Computed values

Calculations on CaHSI in Ima2 with r2SCAN+rVV10 yield a volume of 28 Å³ per atom. With r2SCAN+rVV10 with independent particles and HSE06's gap, we obtain for Cs2Re2S5 in R-3c an electronic permittivity by independent particles of 6.13, a spread of the onset of absorption between polarisations of 0.07 eV, a limiting solar efficiency of a film 500 nm thick of 19.4 % and an absorption coefficient at 589 nm of 0.88 per μm. Calculations on ScAsS in P4/nmm with r2SCAN yield a volume of 18 Å³ per atom. Calculations on NaLiAu in Fmmm with r2SCAN yield a net moment of 0.0 μB per atom. Calculations on Sr$_{2}$InTaO$_{6}$ in I4/m with HSE06 yield a computed least direct gap of 5.95 eV, a computed band gap with spin-orbit coupling of 5.92 eV, a density of 7.03 g/cm³ and an energy above competing phases of 8 meV/atom. Experiment gives Sr2InTaO6 (P21/c) a band gap of 3.84 eV (powder, diffuse reflectance). With DD-r2SCANH with spin-orbit coupling, we obtain for CaMgGe$_{2}$O$_{6}$ in R3 an excess of the least direct gap over the band gap by DD-r2SCANH of 0.24 eV. With r2SCAN+rVV10, we obtain for LuPdZn in Pnma a density of 10.55 g/cm³, an energy above competing phases of -50 meV/atom, a cohesive energy of 4.34 eV/atom and a states at Fermi level of 0.39 per eV per atom. With PBEsol, we obtain for MnOs in P4/mmm a net moment of 0.0 μB per atom. Calculations on TiMo$_{2}$B$_{4}$ in Immm with r2SCAN, from the Fermi surface yield a mean plasma frequency of 5.83 eV. With r2SCAN+rVV10, we obtain for Sb$_{2}$TeSe$_{2}$ in R-3m a net moment of 0.0 μB per atom. Calculations on GeAsSe in Cmc2$_{1}$ with r2SCAN+D4 with independent particles and HSE06's gap yield a spread of the onset of absorption between polarisations of 0.58 eV. Calculations on La$_{3}$Ir$_{4}$Ge$_{16}$ in I4/mmm with r2SCAN yield a computed band gap of 0.0 eV. With PBEsol, we obtain for Hf2SnC MAX phase in P63/mmc an energy of formation of -0.8 eV per atom. Calculations on KMgHF$_{2}$ in P4/mmm with the Wannier-Mott model (on r2SCAN's masses and permittivity) yield a binding energy of the exciton by the Wannier-Mott model of 1.312 eV and a radius of the exciton by the Wannier-Mott model of 2.4 Å. Calculations on K$_{3}$Cu$_{2}$AuAs$_{2}$ in C2/m with an independent-particle absorption spectrum (r2SCAN+rVV10, shifted to HSE06's gap) yield a birefringence at 589 nm of 1.085, a refractive index at 589 nm of 3.54 and a computed height of the onset of absorption above the band gap of 0.05 eV. Calculations on monoclinic In$_{2}$Ge$_{2}$O$_{7}$ with r2SCAN+rVV10 yield an energy of formation of -1.9 eV per atom.